NbWSi4 (space group Cmmm) by vdW-DF-cx -> density of states within about 0.2 eV of the Fermi energy 0.256 states/eV per atom
SnSe₂, Br atom occupying a Se lattice site in a sheet, Br doping level: 4.17% by DFT-PBE -> vertical height h between the lowest and highest atoms 3.380 Å, ⟨d⟩ from the doped site to its 3 NNs 2.982 Å, relative variation of the area per atom 0.535 %
cubic HfSiO₄ (space group F4̄3m), neutral O vacancy, 24 atoms per supercell by DFT-r2SCAN -> calculated largest spacing between adjacent energy levels near the Fermi level 4.047 eV, calculated HOMO-LUMO gap 4.047 eV [measured: undoped HfSiO4 (amorphous): band gap = 6.0 eV]
rhombohedral InCu₃O₂ (space group R3̄m), N atom occupying an O lattice site, 1/8 substitution by DFT-PBEsol -> density of states within about 0.4 eV of the Fermi energy 0.179 states/eV per atom
M'-type YTaO₄, Hf atom occupying a Ta lattice site, 1/4 substitution by DFT-PBEsol -> calculated largest spacing between adjacent energy levels near the Fermi level 4.062 eV, calculated HOMO-LUMO gap 0.000 eV [measured: YTaO4 (P2/c): optical gap = 5.1 eV (at an unstated temperature, from absorption and luminescence, on a powder)]
orthorhombic MgZn₃O₄ (space group Amm2), neutral Mg interstitial, 32-atom supercell, elemental reference states by DFT-PBEsol -> formation enthalpy 0.10 eV
monoclinic Bi₂Sb₂SeSTe₄ (space group Cm) by DFT-HSE06 -> calculated energy gap 0.80 eV
anti-ThCr2Si2-type La₂BiO₂(101) surface, 7.7 Å slab by DFT-PBEsol -> mean nearest-neighbour (NN) spacing 2.463 Å, distance between the top and bottom atomic planes of the slab 6.066 Å, shortest interatomic distance 2.221 Å
hexagonal NbSe₂ (space group P6₃/mmc), 2D slab, 3 monolayers by DFT (LDA) -> energy of cleavage 0.39 J/m2
trigonal Hg₃S₂Te(112̄0) surface (space group P3m1), 8.8 Å slab by DFT-HSE06 -> calculated energy gap 1.43 eV
cubic DyLaCdZn (space group F4̄3m) by SevenNet-l3i5 (machine-learned potential) -> softest optical mode frequency at q = 0 (negative if unstable) 70.72 cm-1
CaGe2Sn3O6 (space group Cm) by DFT-PBEsol -> average distance from Ca to its 4 nearest neighbors 2.271 Å, average distance from Ge to its 4 nearest neighbors 2.067 Å
monoclinic SnSi₄Ge₅ (space group Cm), neutral Si vacancy (site 1 of 2), 30 atoms per supercell by DFT-r2SCAN -> calculated HOMO-LUMO gap 0.000 eV
tetragonal FeSe (space group P4/nmm) by DFT-PBEsol (remark: doubtful) -> density of states within about 0.2 eV of the Fermi energy 0.753 states/eV per atom, ⟨vF⟩ 2.517 10⁵ m/s
tetragonal MnZnS₂(110) surface (space group P4/mmm), 9.8 Å slab by DFT-r2SCAN -> density of states within about 0.2 eV of the Fermi energy 0.217 states/eV per atom, spin polarization near the Fermi level 29.68 %, largest local magnetic moment (spin contribution) 4.182 μB
gamma-AlH₃(010) surface, 3.7 Å slab by DFT-r2SCAN -> calculated energy gap 3.83 eV [measured: bulk AlH3 (R-3c): optical gap = 3.72 eV (powder, UV-vis diffuse reflectance absorption edge)]
orthorhombic KCoO₂ (space group Cmme), Pb atom occupying a Co lattice site, 1/8 substitution by BLYP (remark: doubtful: it includes the strain energy of another functional's geometry) -> energy of substitution 1.22 eV
tetragonal TiTaNbC₃ (space group I4mm) by MACE-MPA-0 (machine-learned potential) -> B0 323 GPa
orthorhombic Li₃AgPd₂H₄ (space group Amm2) by DFT-PBEsol (remark: doubtful: it includes the strain energy of another functional's geometry) -> enthalpy of mixing ΔH_mix from the I4/mmm end members Li₂PdH₂ and Ag₂PdH₂ -14.22 meV per atom
monoclinic WMoTe₄ (space group Cm), 2D slab, 1-layer-thick film by DFT-PBEsol -> electron affinity χ 3.63 eV
In2CN (space group R-3m), (11-20) surface, 6.7 Å film by DFT-PBE -> surface energy γ 1.19 J/m2
trigonal MoSSe (space group P3m1), 2D slab, 2 monolayers by r2SCAN+rVV10 -> electron affinity χ 4.60 eV
Pb3ZrTi2O9 (space group P4mm), neutral O vacancy (site 4 of 6), 30-atom cell, from the pure elements by SevenNet-0 (machine-learned potential) -> formation enthalpy 4.55 eV
NaCl-type YSb(110) surface, 8.7 Å slab by rev-vdW-DF2 -> density of states within about 0.2 eV of the Fermi energy 0.245 states/eV per atom
Ta2NbWO8 (space group P-1) by DFT-PBEsol (remark: doubtful: the cell and its end members may not have kept one structure) -> enthalpy of mixing ΔH_mix from the C2/m end members Nb₃WO₈ and Ta₃WO₈ -6.247 meV per atom
tetragonal Tl₂ZnGeSe₄(100) surface (space group I4̄2m), 11.9 Å slab by DFT-PBEsol -> mean nearest-neighbour (NN) spacing 2.597 Å, distance between the top and bottom atomic planes of the slab 10.43 Å, shortest interatomic distance 2.357 Å
thortveitite-type In₂Ge₂O₇ (space group C2/m), N atom occupying an O lattice site (site 2 of 3), N doping level: 14.3% by mBJ -> calculated largest spacing between adjacent energy levels near the Fermi level 3.398 eV, calculated HOMO-LUMO gap 3.398 eV [measured: undoped In2Ge2O7 (C2/m): band gap = 4.43 eV]
Pt2B (space group P63/mmc) by DFT-PBE -> density of states within about 0.2 eV of the Fermi energy 0.574 states/eV per atom
tetragonal GaAlP₂(100) surface (space group P4̄m2), 9.6 Å slab by HSE06@PBE -> electron affinity χ 4.36 eV
rhombohedral LaYAl₂O₆ (space group R32), neutral antisite Al on the Y sublattice, 40-atom supercell, elemental reference states by PET-OMat-S (machine-learned potential) -> formation enthalpy 4.15 eV
rhombohedral Cu₂Ti₃TeP₆O₂₄ (space group R3) by MACE-MPA-0 (machine-learned potential) -> formation energy per atom -2.32 eV atom⁻¹
cubic NiSiAs (space group F4̄3m) by PET-OMat-S (machine-learned potential) (remark: without LO-TO splitting) -> highest Γ-point phonon frequency 227 cm-1